We ran r2SCAN on Li2Cr3O6 [C2/m] and found that its mean atomic volume is 9.4 A^3/atom. We ran r2SCAN on BaCa(CO$_{3}$)F$_{2}$ [P6$_{3}$/mmc] and found that its mean atomic volume is 13.4 A^3/atom. We ran r²SCAN+rVV10 on Ra2TiTcO6 [Amm2] and found that its mean atomic volume is 13.5 A^3/atom. When Ca$_{2}$RuH$_{4}$ [P4$_{2}$/mnm] is calculated with r²SCANh, the mean atomic volume is 12.6 A^3/atom. When GeH$_{3}$AsO$_{6}$ [P6$_{3}$] is calculated with r2SCAN, the mean atomic volume is 9.0 A^3/atom. When Ba$_{2}$PtTe [Fm$\bar{3}$m] is calculated with r²SCAN+rVV10, the mean atomic volume is 32.5 A^3/atom. Measurements on K2MnSe2 (Ibam) find a volume of 30.44 Å³/atom (diffraction). We ran r2SCAN on K$_{2}$MnSe$_{2}$ [Ibam] and found that its mean atomic volume is 30.1 A^3/atom. When K$_{2}$Mg$_{2}$(CO$_{3}$)$_{3}$ [R32] is calculated with r²SCAN+rVV10, the mean atomic volume is 11.0 A^3/atom. We ran r²SCAN+U on K3Co3GeO8 [P-4] and found that its mean atomic volume is 15.9 A^3/atom. We ran r²SCAN+rVV10 on Lu2CuSe3Cl [R3m] and found that its mean atomic volume is 23.9 A^3/atom. In the lab, MgS (Fm-3m) shows a volume of 17.61 Å³/atom (diffraction). We ran r2SCAN on rock-salt magnesium sulfide and found that its mean atomic volume is 17.6 A^3/atom. In the lab, CoAs (Cmcm) shows a volume of 13.43 Å³/atom (diffraction). We ran r2SCAN on NiAs-type cobalt arsenide and found that its mean atomic volume is 13.5 A^3/atom.